| Compound | Symmetry | System | Method | Remark | Result | lab value |
|---|---|---|---|---|---|---|
| wurtzite GaP | P63mc | - | GLLB-SC | - | calculated Eg (direct) 2.140 eV | GaP (P63mc): band gap 2.19 eV (nanostructure, film, 10 K, photoluminescence excitation) |
| ordered Ge0.5Si0.5O2(010) surface | Cmmm | 9.3 Å slab | DFT-PBE | - | EA 5.72 eV | - |
| PtSnS2Se2 | P3m1 | phosphorus substitutional on sulfur (P_S) (next to 3 Pt), 1/8 substitution | PET-OMat-S+D3(BJ) (machine-learned potential) | - | energy of substitution 0.65 eV | - |
| graphite (C) | P63/mmc | substitutional boron (B_C) (site 1 of 2), 1/36 substitution | RPBE | doubtful: it includes the strain energy of another functional's geometry | energy of substitution 1.08 eV | - |
| LuAsS4 | I41/amd | - | vdW-DF-C09 | - | E_form -0.90 eV/atom | - |
| MoS2 | - | two-dimensional crystal | HSE06@PBE | - | EA 3.87 eV | - |
| TiSiO4 | Cmmm | (010) surface, 12.7 Å film | revPBE | - | EA 6.30 eV | - |
| Hf4ZrSe10 | C2/m | sheet, 1 layer | DFT-r2SCAN | - | EA 4.97 eV | - |